Calculated properties

## Pb4Hf3TiO12 (Pm)
hybrid DFT (HSE06) results
computed width of the largest electronic gap close to E_F: 3.936 eV
computed occupied-unoccupied gap: 3.936 eV

## FeGeK₂Te₄ (I4̄2m, No. 121), neutral V_Fe defect, 32-atom cell
hybrid DFT (HSE06) results
remark: doubtful
computed width of the largest electronic gap close to E_F: 0.770 eV
computed occupied-unoccupied gap: 0.770 eV

## ordered In₀.₅Al₀.₅P₀.₇₅As₀.₂₅ (Fmm2, No. 42)
HISS results
computed width of the largest electronic gap close to E_F: 2.261 eV
computed occupied-unoccupied gap: 2.261 eV

## S₄TeZr (Pmn2₁, No. 31)
HSE06+D3(BJ) results
computed width of the largest electronic gap close to E_F: 1.701 eV
computed occupied-unoccupied gap: 1.701 eV

## HgIn₄P₄S (R3m, No. 160), Ga_In defect (site 2 of 4), 1 in 16
DFT (LDA) results
computed width of the largest electronic gap close to E_F: 0.201 eV
computed occupied-unoccupied gap: 0.201 eV

## 2H-YCuO2 (P63/mmc), Er substituting for Y, 1 in 8
hybrid DFT (HSE06) results
remark: doubtful
computed width of the largest electronic gap close to E_F: 4.074 eV
experiment: undoped YCuO2 (phase not stated): optical gap 3.5 eV

## ordered Cs₀.₅Rb₀.₅Li₂Sb (Pmm2, No. 25), neutral V_Rb defect, 32-atom cell
hybrid DFT (HSE06) results
remark: doubtful: the k-mesh, or the interpolation on it, may be too coarse
computed width of the largest electronic gap close to E_F: 1.238 eV
total magnetic moment per cell: 1 μB
largest atomic spin magnetic moment: 0.076 μB

## ordered Mg₀.₇₅Hg₀.₂₅Se (P4̄3m, No. 215)
DD-RSH-CAM results
computed width of the largest electronic gap close to E_F: 2.864 eV
computed occupied-unoccupied gap: 2.864 eV

## Bi2Se3O10 (C2/c), In substituting for Bi, 1 in 4
mTASK results
computed width of the largest electronic gap close to E_F: 4.674 eV
computed occupied-unoccupied gap: 4.674 eV

## Cu₂RbS₄V (Ama2, No. 40)
mBEEF results
computed width of the largest electronic gap close to E_F: 1.374 eV
computed occupied-unoccupied gap: 1.374 eV
experiment: band gap 1.45 eV (optical measurement)

## Be2Sn2P3As (C2)
PBEsol+D3(BJ) results
computed width of the largest electronic gap close to E_F: 0.751 eV
computed occupied-unoccupied gap: 0.751 eV

## PSe₄Y (P1̄, No. 2)
revPBE0 results
computed width of the largest electronic gap close to E_F: 2.778 eV
computed occupied-unoccupied gap: 2.778 eV

## Ba₃Cs₂Cu₂S₁₀Sb₂ (P1̄, No. 2), Br_S defect (site 1 of 5), 1 in 20
hybrid DFT (HSE06) results
computed width of the largest electronic gap close to E_F: 1.080 eV
computed occupied-unoccupied gap: 1.080 eV
total magnetic moment per cell: 1 μB
largest atomic spin magnetic moment: 0.236 μB

## O₂Ti-II (Pbcn, No. 60)
GFN1-xTB (tight binding) results
computed width of the largest electronic gap close to E_F: 2.036 eV
computed occupied-unoccupied gap: 2.036 eV
experiment: O2Ti (Pbcn): band gap 3.18 eV (powder, nanostructure, valence-loss EELS and UV-VIS diffuse reflectance)

## C₂Mg (P4₂/mnm, No. 136), Nb_Mg defect, 1 in 16
hybrid DFT (HSE06) results
computed width of the largest electronic gap close to E_F: 1.874 eV
computed occupied-unoccupied gap: 1.075 eV
total magnetic moment per cell: 1 μB

## half-Heusler AsHfRh
DD-RSH-CAM results
computed width of the largest electronic gap close to E_F: 0.978 eV
computed occupied-unoccupied gap: 0.978 eV